GdScSi (I4/mmm): theory against experiment

Lattice constant a. Calculations give 4.167 Å with PBEsol. In the lab it is 4.234 Å (powder X-ray diffraction).

Lattice constant c. Calculations give 15.45 Å with PBEsol. Experiment gives 15.443 Å (powder X-ray diffraction).